PBEsol run on Ta-Nb-Ru compound TaNb6Ru7 in P-1, triclinic, W at the Nb position (WNb) (8-fold site), 1 in 12 finished: DOS near EF (about ±0.4 eV) = 0.640 states/eV per atom
PBEsol run on BaHfAs2 in R-3m, (11-20) surface, 4.0 Å film finished: surface energy per unit area = 0.65 J/m^2
HISS run on CuO (copper(II) oxide) in P42/mmc, tetragonal, Mn at the Cu position (MnCu), 1 in 16 finished: total spin moment per cell = 4 Bohr magnetons, maximum local spin moment = 3.970 Bohr magnetons
r2SCAN+rVV10 run on ordered Sn0.2Ge0.8 in Cm, monoclinic, neutral vacant Ge site (VGe) (site 6 of 8), 30-atom cell, Ge-rich (remark: doubtful: it includes the strain energy of another functional's geometry) finished: formation enthalpy = 2.13 eV
MACE-MPA-0 (machine-learned potential) run on La-Ni-Ga compound LaNiGa3 in I-4m2, tetragonal, (100)-oriented surface, 8.4 Å film finished: surface energy per unit area = 0.99 J/m^2
r2SCAN run on V2Fe3Si in P63/mmc, (10-10) surface, 12.0 Å film (remark: doubtful) finished: surface energy per unit area = 2.60 J/m^2
RPA@PBEsol run on zirconium iron osmium boride ZrFe2OsB2 in Cmmm, orthorhombic (remark: doubtful: it includes the strain energy of another functional's geometry) finished: formation energy = -0.39 eV atom⁻¹
r2SCAN+SOC run on Ca3Pt6PdB2 in C2/m, neutral Pt vacancy (12-fold site), 36-atom cell finished: DOS near EF (about ±0.4 eV) = 0.270 states/eV per atom
WC run on MgSc3Ni2 in P4/mmm finished: DOS near EF (about ±0.4 eV) = 0.814 states/eV per atom
r2SCAN+SOC run on zirconium rhodium germanide Zr4RhGe in I422, tetragonal finished: DOS near EF (about ±0.4 eV) = 0.937 states/eV per atom
r2SCAN run on hafnium molybdenum carbide Hf4MoC5 in R-3m, rhombohedral, Y at the Hf position (YHf) (site 1 of 2), 1 in 16 (remark: doubtful: the cells may differ in a second way, such as a distortion that only some of them made, so their differences needn't come from the stated change) finished: a-axis lattice constant = 3.256 angstrom, lattice constant c = 39.77 angstrom, ⟨d⟩ from the doped site to its 6 NNs = 2.407 angstrom, relative change in mean atomic volume = 1.450 %
SOGGA run on NpOSe in P4/nmm, tetragonal (remark: doubtful) finished: DOS near EF (about ±0.4 eV) = 1.675 states/eV per atom, spin polarisation of the electronic states near the Fermi level = 98.53 %
r2SCAN run on MnPdO4 in P-1, W substituting for Mn, 1 in 6 finished: a-axis lattice constant = 4.578 angstrom, lattice parameter b = 5.340 angstrom, lattice constant c = 5.350 angstrom, ⟨d⟩ from the doped site to its 6 NNs = 1.914 angstrom, relative change in mean atomic volume = 3.265 %
r2SCAN run on Y3AuZn2AlGa2 in Amm2 finished: theoretical density = 6.995 g/cm³, mean nearest-neighbour (NN) spacing = 2.761 angstrom, a-axis lattice constant = 4.256 angstrom, lattice parameter b = 12.19 angstrom, lattice constant c = 6.962 angstrom, Al–neighbour distance averaged over the 12 closest atoms = 3.036 angstrom
PBEsol run on La-Pt-Zn compound La3Pt8Zn in Cm, monoclinic, neutral Pt-on-La antisite (PtLa) (next to 1 La, 12 Pt and 3 Zn), 36-atom cell finished: DOS near EF (about ±0.4 eV) = 0.499 states/eV per atom
PBEsol run on C54 titanium disilicide finished: average volume per atom = 13.8 Å^3/atom [experiment: volume 14.14 Å³/atom (diffraction)]